DFT results

| compound | space group | system | theory | remark | result | lab value |
|---|---|---|---|---|---|---|
| NiAs-type molybdenum mononitride | - | - | RPBE | doubtful | average Fermi velocity 3.620 10⁵ m/s | - |
| CdMgO8Ti4 | #216 | - | rSCAN | - | magnetic moment 0.28 μB/atom | - |
| FeMn2PtZn4 | #47 | +2% uniaxial strain along [100], other dimensions held | PBEsol | - | ⟨d_NN⟩ 2.617 angstrom; shortest Pt–X distance (X in the first shell) 2.654 angstrom; longest Pt bond length in the first coordination shell 2.758 angstrom | - |
| InLi2LuO4 | #119 | - | r2SCAN | - | ΔH_f -2.55 eV atom⁻¹ | - |
| GeO8Si3 | #12 | +0.75% biaxial strain in the (010) plane | rigid-ion Morse (force field) | - | energy difference ΔE with respect to the unstrained lattice 1.226 meV atom⁻¹; mean in-plane stress σ_∥ (positive = tensile) 2.955 GPa | - |
| diamond (carbon) | - | - | PBE | - | mean atomic volume 5.7 Å³ per atom | volume 5.67 Å³/atom (283 K, diffraction) |
| CdO4Sn2Zn | #99 | - | HSE06@PBE | - | theoretical band gap E_g 1.41 eV | - |
| BGa2N3 | #146 | - | PET-MAD-S 1.6 (machine-learned potential) | - | elastic modulus C44 118.7 GPa; ν_VRH 0.256; empirical Vickers hardness estimate 20.87 GPa; longitudinal wave velocity of the polycrystalline aggregate 8.608 km/s; S-wave velocity of the polycrystalline material 4.927 km/s; θ_D from the mean sound velocity 773.7 K | - |
| BaHf2O6Sr | #44 | - | MS2 | doubtful: it includes the strain energy of another functional's geometry | ΔH_f -3.56 eV atom⁻¹ | - |
| CdP2S6Zn | #5 | -2% biaxial strain in the (001) plane | HSE06@PBE | - | theoretical E_g^dir 3.645 eV | - |
| O3Sn2Zn | #99 | - | rev-vdW-DF2 | - | harmonic average of the effective mass of holes over crystal directions 0.852 m0 | - |
| AsBrMg2 | #160 | at 2 GPa | PET-OMat-S (machine-learned potential) | - | mean atomic volume 27.6 Å³ per atom | - |